First-principles data

compound & symmetry & case & method & Curie temperature by linear response [K] & lab value \\
\hline
Ba₂CrOsO₆ & Fm-3m, No. 225 & transition: Curie & r²SCAN linear response, Monte Carlo & 566 & - \\
MnCo₃C & Pm-3m, No. 221 & transition: Curie & PBE linear response, Monte Carlo & 482 & - \\
MnFe₂O₄ & Imma, No. 74 & transition: Curie & r²SCAN+U linear response, Monte Carlo & 687 & MnFe2O4 (Fd-3m): Curie temperature 573 K (roughly) \\
Mn₂Co₄SnSb & P4/mmm, No. 123 & transition: Curie & PBE linear response, Monte Carlo & 1015 & - \\
FeCoSi & P-3m1, No. 164 & transition: Curie & PBE linear response, Monte Carlo & 790 & - \\
Sr₂FeO₄ & I4/mmm, No. 139 & transition: Curie & r²SCAN linear response, Monte Carlo & 452 & - \\
CoFe₂O₄ & Imma, No. 74 & transition: Curie & r²SCAN linear response, Monte Carlo & 848 & CoFe2O4 (Fd-3m): Curie temperature 793 K (bulk) \\
Fe₄BeP & I422, No. 97 & transition: Curie & PBE linear response, Monte Carlo & 977 & - \\
D019 Co₃Pt & - & transition: Curie & PBE linear response, Monte Carlo & 1355 & Curie temperature 727 °C (hexagonal) \\
FeCo₂Be & Fm-3m, No. 225 & transition: Curie & PBE linear response, Monte Carlo & 920 & - \\
Ba2CrRuO6 & R-3m & transition: Curie & r²SCAN linear response, Monte Carlo & 531 & - \\
Mn2Ni6H & Fm-3m & transition: Curie & PBE linear response, Monte Carlo & 841 & - \\